Benchmark for UHg2 (P6/mmm)

Density
- calculated, PBEsol: 16.18 g/cm³
- calculated, r2SCAN: 14.8 g/cm³
- lab: 15.29 g/cm³ (hexagonal)

Volume
- calculated, PBEsol: 21.87 Å³/atom
- calculated, HISS: 23.08 Å³/atom
- calculated, MACE-MPA-0 (machine-learned potential): 23.13 Å³/atom
- calculated, BEEF-vdW: 24.6 Å³/atom
- calculated, LDA: 21.17 Å³/atom
- calculated, HSE06: 23.1 Å³/atom
- calculated, r2SCAN: 23.2 Å³/atom
- calculated, SevenNet-l3i5 (machine-learned potential): 23.53 Å³/atom
- calculated, PET-OMat-S (machine-learned potential): 23.41 Å³/atom
- lab: 23.00 Å³/atom (diffraction)